{"compound": "Mg₂ZnCdPt₂O₈", "space_group": "Imm2", "method": "AM05", "V/N [A^3/atom]": 11.6}
{"compound": "scandium gallium nitride ScGaN₂", "space_group": "P2/m", "method": "OFR2", "V/N [A^3/atom]": 10.4}
{"compound": "sodium zinc arsenide Na₄ZnAs₂", "space_group": "R3̄m", "method": "HSE", "V/N [A^3/atom]": 27.2}
{"compound": "Ba₃NF₃", "space_group": "Pm3̄m", "method": "vdW-DF3-opt2", "V/N [A^3/atom]": 24.0}
{"compound": "titanium vanadium oxide TiVO₃", "space_group": "R3c", "method": "GGA-PBEsol", "remark": "not the ground state; doubtful", "V/N [A^3/atom]": 9.8}
{"compound": "Rb2CsKAg4S4", "space_group": "C2/m", "method": "r²SCAN", "V/N [A^3/atom]": 27.3}
{"compound": "magnesium copper silicide MgCuSi", "space_group": "P4/nmm", "method": "HSE", "V/N [A^3/atom]": 15.8}
{"compound": "MgLa2GeO6", "space_group": "R-3", "system": "at 15 GPa", "method": "GGA-PBEsol", "V/N [A^3/atom]": 10.8}
{"compound": "TaNi₅ intermetallic", "space_group": "Cmmm", "method": "HSE", "V/N [A^3/atom]": 11.5}
{"compound": "rubidium aluminum silicide RbAlSi", "space_group": "P6₃/mmc", "method": "r2SCAN+D3(BJ)", "V/N [A^3/atom]": 29.9}
{"compound": "Ca₂Ge₂TeSe₃", "space_group": "Pm", "method": "PET-MAD-S 1.6 (machine-learned potential)", "V/N [A^3/atom]": 26.4}
{"compound": "KNaAg₂C₄N₄", "space_group": "P2/m", "method": "AM05", "V/N [A^3/atom]": 21.8}
{"compound": "calcium palladium boride CaPd₃B", "space_group": "P4mm", "method": "PET-OMat-S (machine-learned potential)", "V/N [A^3/atom]": 16.0}
{"compound": "D019 Mn₃Sn", "method": "GGA-PBEsol", "V/N [A^3/atom]": 13.2, "experiment": "volume 15.77 Å³/atom (diffraction)"}
{"compound": "Pt₄Cu intermetallic", "space_group": "I4/mmm", "method": "BEEF-vdW", "V/N [A^3/atom]": 15.2}
{"compound": "barium strontium indium nitride Ba₃SrIn₄N₄", "space_group": "I4mm", "method": "SG4", "V/N [A^3/atom]": 22.3}